formula	symmetry	case	expt.	method	remark	result
fcc aluminum	-	-	C44 28.4 GPa (fcc, single crystal, 298 K)	LDA	-	elastic tensor component C44 33.07 GPa
tetragonal Ba2Fe2OS2F2	I4/mmm	uniaxial [001] strain of -3.6%	-	PBEsol	doubtful: the average over energy may be far from the value at the Fermi level itself, and can even change the other way	near-Fermi-level density of states (DOS, window half-width ≈ 0.2 eV) 0.458 states/eV per atom; DOS spin polarization near E_F -38.47 %
vacancy-ordered double perovskite Rb2SnBr6	Fm-3m	-	-	PBE	-	electron effective mass m* 0.39 mₑ
alpha-MoSi2	I4/mmm	-	highest zone-centre phonon 440 cm⁻¹ (Raman scattering)	PET-OMAD-S (machine-learned potential)	without LO-TO splitting	top zone-centre optical mode 411 1/cm
rhombohedral thallium bismuth sulfide	R-3m	-	-	PBE	without LO-TO splitting	top zone-centre optical mode 232 1/cm
NaCl-type barium oxide	-	-	shear modulus 36 GPa (cubic, single crystal, 298 K, Hill average from single-crystal moduli), C11 126 GPa, C12 48.1 GPa (single crystal, 293 K, ultrasonic), C44 33.7 GPa (experimental value quoted from Madelung's handbook), Poisson's ratio 0.297 (rock salt, 298 K, adiabatic, Hill average of single-crystal constants, ultrasonic pulse)	rigid-ion Morse (force field)	-	arithmetic mean of the Voigt and Reuss shear moduli 29.22 GPa; Hill-averaged Young's modulus 74.94 GPa; elastic tensor component C11 137.9 GPa; elastic tensor component C12 17.12 GPa; elastic tensor component C44 17.12 GPa; Poisson's ratio ν_H in the Hill approximation 0.282
PbMg3S4	R3m	at 6 GPa	-	PBEsol	-	ΔV/V_0 -9.389 %
rhombohedral CuNbO3	R-3	-	-	PBE	-	lowest optical phonon frequency at Γ (imaginary shown as negative) 65.11 1/cm
GdYBr6	-	isolated sheet, under an in-plane biaxial strain of -0.5%	-	PBE	-	VBM depth below vacuum 7.54 eV
B19 WIr	-	-	-	LAK	-	near-Fermi-level density of states (DOS, window half-width ≈ 0.2 eV) 0.576 states/eV per atom; mean Fermi velocity ⟨v_F⟩ 5.960 10⁵ m/s
1T-titanium ditelluride	P-3m1	-	-	PBE	-	near-Fermi-level density of states (DOS, window half-width ≈ 0.2 eV) 0.480 states/eV per atom; mean Fermi velocity ⟨v_F⟩ 4.276 10⁵ m/s
monoclinic rubidium tungstate	C2/m	biaxial ε_∥ = +1.5%, (001) plane	unstrained Rb2WO4 (C2/m): volume 20.38 Å³/atom (diffraction)	PBEsol	-	average volume per atom 20.5 Å^3/atom
tetragonal cadmium thiogallate	I-4	-	volume 22.37 Å³/atom (diffraction)	LDA	-	average volume per atom 21.4 Å^3/atom
hexagonal LaCu2	P6/mmm	-	volume 20.76 Å³/atom (diffraction)	PBEsol	-	average volume per atom 19.7 Å^3/atom
monoclinic MnZnS2	Cm	-	-	PBE	doubtful	electron effective mass m* 1.32 mₑ
cubic PdFe	Pm-3m	-	-	SevenNet-l3i5 (machine-learned potential)	not the ground state	elastic tensor component C11 162.6 GPa; elastic tensor component C12 232.2 GPa; elastic tensor component C44 101.3 GPa
orthorhombic CuAlSSe	Pmm2	-	-	r2SCAN	-	theoretical lowest direct bandgap 1.563 eV
cubic indium fluoride	Pm-3m	with the lattice vectors of ScF3	-	PBE	-	compression modulus 128 GPa
tetragonal MnFePd3Ni3	P-4m2	-	-	SCAN	doubtful: it includes the strain energy of another functional's geometry	formation energy from the elements -0.20 eV atom⁻¹
monoclinic Hf5ZrN6	P2/m	[010], [001] shear strain component = +2.25%	-	PBEsol	-	near-Fermi-level density of states (DOS, window half-width ≈ 0.4 eV) 0.290 states/eV per atom; E(ε) − E(0) 3.806 meV atom⁻¹; shear stress 4.794 GPa
GeSi2	P3m1	-	-	PBE	-	theoretical energy gap 0.58 eV
tetragonal TaNb2W4Al	P4/mmm	biaxial ε_∥ = +3.6%, (110) plane	-	PET-MAD-S 1.6 (machine-learned potential)	-	E(ε) − E(0) 37.01 meV atom⁻¹; mean in-plane stress (negative in compression) 9.607 GPa
monoclinic MgMnS2	C2/m	-	-	PBE	-	highest spin magnetic moment among all atomic sites 4.260 μ_B
Sc2Sb2Se3Te3	R3m	-	-	LDA	-	formation energy from the elements -0.86 eV atom⁻¹
Pb3SiSe	P3m1	-	-	vdW-DF-cx	-	formation energy from the elements 0.02 eV atom⁻¹
hexagonal zinc telluride	P63mc	-	ZnTe (P63mc): band gap 2.3 eV (nanostructure, micro-photoluminescence of single nanowires at room temperature)	PBEsol	-	theoretical energy gap 1.29 eV
BiSb3Se6	-	sheet	-	HSE06@PBE	-	VBM depth below vacuum 5.87 eV
tetragonal ordered SrZr0.5Ti0.5O3	P4/mmm	-	-	PBE	without LO-TO splitting	top zone-centre optical mode 786 1/cm
rhombohedral ordered ZnSe0.5Te0.5	R3m	uniaxial [0001] strain of +1%	-	r2SCAN	-	average volume per atom 25.7 Å^3/atom
rhombohedral In5NAs4	R3m	-	-	r2SCAN	-	lattice parameter a 4.172 Å; c-axis length 51.27 Å; mass density 5.723 g/cm³; avg. NN distance r_NN 2.497 Å; shortest bond length from In to its first coordination sphere 2.164 Å; longest In–X distance (X = first-shell neighbor) 2.642 Å
rhombohedral AgCuCl2	R3m	pressure: 1.5 GPa	-	PBE	-	lowest optical phonon frequency at Γ (imaginary shown as negative) 16.11 1/cm
trigonal ordered Mg0.25Cd0.25Zn0.5O	P3m1	P3m1 atomic arrangement with 10% mixed pairs	-	LDA	-	total energy minus that of the P3m1 configuration in which 20% of pairs are unlike 2.114 meV atom⁻¹